First-principles data

Within GAM, tetragonal NbCo4Mo5 intermetallic (space group P4/mmm, no. 123) is found to have a volume of 14.3 Å³ per atom.
Within r2SCAN meta-GGA, tetragonal BaZnPb2 intermetallic (space group I4/mmm, no. 139) (under uniaxial strain of +0.5% in the [110] direction) is found to have a volume of 30.1 Å³ per atom.
Within DFT (PBEsol), tetragonal MnCd4Se4Te (space group I-4, no. 82) is found to have a volume of 28.3 Å³ per atom.
Within r2SCAN+D4, trigonal magnesium zinc telluride (MgZn3Te4) (space group P3m1, no. 156) is found to have a volume of 29.5 Å³ per atom.
Within PET-MAD-S 1.6+D3(BJ) (machine-learned potential), cubic stannic sulfide (space group Fd-3m, no. 227) (pressurized to 2 GPa) is found to have a volume of 22.2 Å³ per atom.
zinc-blende beryllium selenide (space group F-43m, no. 216) (-3% (111) biaxial strain) was studied in GFN1-xTB (tight binding), where its volume equals 16.2 Å³ per atom.
orthorhombic zinc metasilicate (space group Amm2, no. 38) was studied in DFT (PBEsol), where its volume equals 13.1 Å³ per atom. Measurements on ZnSiO3 (C2/c) find a volume of 11.05 Å³/atom (diffraction).
Within PET-MAD-S 1.6 (machine-learned potential), orthorhombic CaLaAlSn intermetallic (space group Amm2, no. 38) is found to have a volume of 29.9 Å³ per atom.
Within HSE06 hybrid DFT, rhombohedral hafnium titanium iron antimonide (HfTiFe3Sb2) (space group R3m, no. 160) is found to have a volume of 15.1 Å³ per atom.
monoclinic rubidium lithium sulfide (RbLi3S2) (space group C2/m, no. 12) (+0.75% (100) biaxial strain) was studied in DFT (PBEsol), where its volume equals 20.5 Å³ per atom.
RuCo3Al4 (space group P4/mmm) was studied in MS-B86bl, where its volume equals 11.9 Å³ per atom.
tetragonal lead mercury selenide (Pb3HgSe4) (space group P4/mmm, no. 123) was studied in DFT-LDA, where its volume equals 26.4 Å³ per atom.
Within HSE06 hybrid DFT, tetragonal AgCaTeF (space group P4/nmm, no. 129) (under uniaxial strain of -1% in the [001] direction) is found to have a volume of 20.9 Å³ per atom.
tetragonal LaZn3Al intermetallic (space group I4mm, no. 107) (under uniaxial strain of -1.6% in the [110] direction) was studied in DFT (PBEsol), where its volume equals 19.1 Å³ per atom.
Nb2O5 (space group Pnma) was studied in r2SCAN meta-GGA, where its volume equals 14.1 Å³ per atom. In the lab, Nb2O5 (C2/c) shows a volume of 11.91 Å³/atom (diffraction).
Within PET-OMAD-S (machine-learned potential), tetragonal Cs2GeI4 (space group I4/mmm, no. 139) is found to have a volume of 45.2 Å³ per atom.
Within LAK, rhombohedral Ru2CoAl4 intermetallic (space group R-3m, no. 166) is found to have a volume of 14.5 Å³ per atom.
triclinic W2Se3I2Br2 (space group P1, no. 1) was studied in r2SCAN+rVV10, where its volume equals 30.3 Å³ per atom.
Within DFT (PBEsol), Si4Ge3Sn (space group Pmm2) is found to have a volume of 22.7 Å³ per atom.
monoclinic lead ruthenium oxide (PbRuO3) (space group P2_1/m, no. 11) (pressurized to 4 GPa) was studied in rVV10, where its volume equals 13.1 Å³ per atom.
monoclinic strontium copper iridium oxide (Sr3CuIrO6) (space group C2/c, no. 15) was studied in DFT (PBEsol), where its volume equals 13.6 Å³ per atom. Experiment gives it a volume of 13.74 Å³/atom (diffraction).
Within MACE-MPA-0 (machine-learned potential), tetragonal TaAsTe (space group P4/nmm, no. 129) is found to have a volume of 23.9 Å³ per atom.
Within DFT-LDA, Be5Fe (space group F-43m) (+3% uniaxial strain along [001]) is found to have a volume of 8.0 Å³ per atom.
Within r2SCAN meta-GGA, monoclinic Ir2Cd2RbKCl12 (space group C2, no. 5) (under uniaxial strain of -1% in the [100] direction) is found to have a volume of 28.8 Å³ per atom.
hexagonal La6InPb2 intermetallic (space group P-62m, no. 189) was studied in DFT (PBEsol), where its volume equals 32.6 Å³ per atom.
Within MACE-MPA-0 (machine-learned potential), tetragonal magnesium lithium phosphide (MgLi4P2) (space group P4_2/mnm, no. 136) is found to have a volume of 15.6 Å³ per atom.
Within DFT (PBEsol), Ag2Cr2SnS6 (space group C2/c) is found to have a volume of 21.5 Å³ per atom.
Within DFT (PBEsol), tetragonal ZrRh6Al intermetallic (space group P4/mmm, no. 123) (-1% (001) biaxial strain) is found to have a volume of 14.1 Å³ per atom.
USn (space group P63/mmc) was studied in DFT (PBEsol), where its volume equals 27.7 Å³ per atom.
Within r2SCAN meta-GGA, trigonal In2Sn7 intermetallic (space group P-31m, no. 162) (-0.5% (0001) biaxial strain) is found to have a volume of 27.1 Å³ per atom.
Within rVV10, triclinic C10H8Cl2AgI2N2 (space group P-1, no. 2) is found to have a volume of 13.7 Å³ per atom.
BaAu2 (space group Cmmm) was studied in r2SCAN+SOC, where its volume equals 28.2 Å³ per atom. Experimentally, BaAu2 (P6/mmm) has a volume of 27.44 Å³/atom (diffraction).